Néel temperature: theory against experiment

CuWO4 (P-1). Calculations give 15 K with r2SCAN+U. Measurements give 23 K.

MnGeN2 (Pna21). Calculations give 483 K with DFT (r2SCAN). Experiment gives 175 °C, or 448 K (approximate).

LiFeAs2O7 (C2). Calculations give 39 K with r2SCAN+U. Experiment gives 35 K (approximate; incommensurate spiral order, neutron powder diffraction).

BaNi2(AsO4)2 (R-3). Calculations give 13 K with r2SCAN+U. Measurements give 18.7 K (elastic neutron scattering), 19.2 K (specific heat), 19 K (give or take 2, from the magnetic susceptibility) and 18.5 K.

ilmenite-type NiTiO3. Calculations give 13 K with r2SCAN+U. Experiment gives 22 K (give or take 1, by neutron diffraction, on a single crystal), 23 K and 23.2 K (ilmenite).

rutile NiF2. Calculations give 53 K with r2SCAN+U fit to orders, Monte Carlo and 53 K with r2SCAN+U. Experiment gives 73 K (to weak ferromagnet), 73.3 K (canted antiferromagnet, weak ferromagnetic moment), 73.2 K (canted antiferromagnet, weak ferromagnetism) and 73.22 K (heat capacity).

NiVO3 (P-1). Calculations give 211 K with DFT (r2SCAN). In the lab it is 153 K (triclinic distorted corundum).

BaFe2O4 (Cmc21). Calculations give 911 K with r2SCAN linear response, Monte Carlo, 909 K with DFT (r2SCAN) and 724 K with r2SCAN+U fit to orders, Monte Carlo. Measurements give 900 K.

Cu3Nb2O8 (P-1). Calculations give 9.1 K with r2SCAN+U. Measurements give 26.5 K (from the magnetic susceptibility, on a single crystal).

LiFeSi2O6 clinopyroxene (P21/c). Calculations give 20 K with r2SCAN+U. Experiment gives 18.5 K (by muon-spin relaxation, on small single crystals).

BaNiF4 (Cmc21). Calculations give 45 K with r2SCAN+U, 44 K with r2SCAN+U fit to orders, Monte Carlo and 70 K with r2SCAN linear response, Monte Carlo. Experiment gives 70 K.

α-MnMoO4. Calculations give 14 K with r2SCAN+U. In the lab it is 10.7 K.

BaFeF4 (Cmc21). Calculations give 29 K with r2SCAN+U. Measurements give 54 K.

Rb2FeF4 (I4/mmm). Calculations give 39 K with r2SCAN+U. Measurements give 56.3 K (K2NiF4 type), 56 K and 56.8 K.

Ba2NiF6 (I4/mmm). Calculations give 76 K with r2SCAN+U and 76 K with r2SCAN+U fit to orders, Monte Carlo. Measurements give 93 K.

K2FeF4 (I4/mmm). Calculations give 45 K with r2SCAN+U fit to orders, Monte Carlo and 45 K with r2SCAN+U. Experiment gives 67 K and 67.2 K.